{"compound": "tetragonal CuLaOSe", "space_group": "P4/nmm", "method": "DFT-HSE06", "volume [Å³ per atom]": 18.2, "observed": "volume = 18.19 Å³/atom (diffraction)"}
{"compound": "tetragonal ZnMg2O3", "space_group": "I4/mmm", "method": "DFT-r2SCAN", "volume [Å³ per atom]": 9.4}
{"compound": "tetragonal La2SiO8S", "space_group": "I-4", "method": "r²SCAN+rVV10", "volume [Å³ per atom]": 12.4}
{"compound": "cubic BiBa3As3", "space_group": "P213", "method": "r²SCAN+rVV10", "volume [Å³ per atom]": 34.3}